Simulation summary

GaMoO4F [P4/nmm], at 8 GPa | HSE12s (remark: without LO-TO splitting) | highest Γ-point phonon frequency: 1092 cm-1
Mg3Nb2O8 [R-3m] | PET-OMAD-S+D3(BJ) (machine-learned potential) (remark: without LO-TO splitting) | highest Γ-point phonon frequency: 864 cm-1
ZnRh₂ [Fd3̄m, cubic] | HSEsol (remark: without LO-TO splitting) | highest Γ-point phonon frequency: 375 cm-1
RbCdYBr6 [P312] | PBEsol (remark: without LO-TO splitting) | highest Γ-point phonon frequency: 202 cm-1
zinc-blende BeS [F4̄3m, cubic], +2% uniaxial strain along [110] | PBEsol (remark: without LO-TO splitting) | highest Γ-point phonon frequency: 573 cm-1
AuPS2 [Pm] | rev-vdW-DF2 (remark: without LO-TO splitting) | highest Γ-point phonon frequency: 564 cm-1
ordered Sn₀.₆Ge₀.₂Si₀.₂ [R3m, rhombohedral], +5.4% shear strain between [1-100] and [0001] | GFN1-xTB (tight binding) (remark: without LO-TO splitting) | highest Γ-point phonon frequency: 373 cm-1
laitakarite (Bi₄Se₂S), at 3 GPa | LDA (remark: without LO-TO splitting) | highest Γ-point phonon frequency: 222 cm-1
In2Ga2P3Sb [Cmm2] | PET-OMAD-S (machine-learned potential) (remark: without LO-TO splitting) | highest Γ-point phonon frequency: 317 cm-1
TiMoNi [Fmmm, orthorhombic] | PBEsol (remark: without LO-TO splitting) | highest Γ-point phonon frequency: 357 cm-1
VGe₂ [I4/mmm, tetragonal] | LDA (remark: without LO-TO splitting) | highest Γ-point phonon frequency: 249 cm-1
TaN [P-62m], +1.6% biaxial strain in the (0001) plane | HSE06 (remark: without LO-TO splitting) | highest Γ-point phonon frequency: 673 cm-1
Cd4ZnS2Se3 [Imm2] | PET-OMat-S (machine-learned potential) (remark: without LO-TO splitting) | highest Γ-point phonon frequency: 285 cm-1
tau-MnAl [P4/mmm] | BEEF-vdW (remark: without LO-TO splitting) | highest Γ-point phonon frequency: 330 cm-1
Sc3Ga2N5 [C2/m] | PBEsol (remark: without LO-TO splitting) | highest Γ-point phonon frequency: 632 cm-1
CaCuAl₆ [P4/mmm, tetragonal] | PBEsol (remark: without LO-TO splitting) | highest Γ-point phonon frequency: 416 cm-1
GaAl₂P₃ [Immm, orthorhombic] | PET-OMAD-S (machine-learned potential) (remark: without LO-TO splitting) | highest Γ-point phonon frequency: 311 cm-1
Ta₂P₃ [P6̄m2, hexagonal] | PBEsol (remark: without LO-TO splitting) | highest Γ-point phonon frequency: 533 cm-1
Ta₂V₅ [I4/mmm, tetragonal] | PET-OMAD-S (machine-learned potential) (remark: without LO-TO splitting) | highest Γ-point phonon frequency: 255 cm-1
pyroxene-type BiGaO₃, -2.4% uniaxial strain along [001] | r²SCAN (remark: without LO-TO splitting) | highest Γ-point phonon frequency: 740 cm-1
ordered W₁.₅Mo₁.₅Al [Pmm2, orthorhombic] | PBEsol (remark: without LO-TO splitting) | highest Γ-point phonon frequency: 360 cm-1
rhombohedral BaTiO3 [R3m], +1% biaxial strain in the (10-10) plane | r²SCAN (remark: without LO-TO splitting) | highest Γ-point phonon frequency: 539 cm-1 [observed: unstrained BaTiO3 (R3m): highest zone-centre phonon 522 cm⁻¹ (single crystal, Raman scattering)]
Bi₂Pd [Fm3̄m, cubic] | PBEsol (remark: without LO-TO splitting) | highest Γ-point phonon frequency: 115 cm-1
PbZnSSe [P3m1, trigonal] | PBEsol (remark: without LO-TO splitting) | highest Γ-point phonon frequency: 319 cm-1
Na₂S₃ [Fdd2, orthorhombic] | PET-OMat-S (machine-learned potential) (remark: without LO-TO splitting) | highest Γ-point phonon frequency: 460 cm-1
WNi2 [Immm], -1% biaxial strain in the (001) plane | PBEsol (remark: without LO-TO splitting) | highest Γ-point phonon frequency: 278 cm-1
K₄Na₂PBi [P6̄m2, hexagonal] | r²SCAN (remark: without LO-TO splitting) | highest Γ-point phonon frequency: 174 cm-1
Sn₂O₃ [P2₁/c, monoclinic], on the lattice of Pb2O3 | r²SCAN (remark: without LO-TO splitting) | highest Γ-point phonon frequency: 568 cm-1
SrNiZnAl₂ [I4mm, tetragonal], on the lattice of SrPtZnAl2 | HSEsol (remark: without LO-TO splitting) | highest Γ-point phonon frequency: 275 cm-1
ordered Ta₀.₅Nb₀.₅Pt [C2/m, monoclinic], +0.8% biaxial strain in the (001) plane | r²SCAN (remark: without LO-TO splitting) | highest Γ-point phonon frequency: 213 cm-1
WTiSi₃C₅ [P3m1, trigonal], -2.4% uniaxial strain along [11-20] | PBEsol (remark: without LO-TO splitting) | highest Γ-point phonon frequency: 826 cm-1
NaInZrSe₃ [P2₁/m, monoclinic], on the lattice of AgInZrSe3 | PBEsol (remark: without LO-TO splitting) | highest Γ-point phonon frequency: 303 cm-1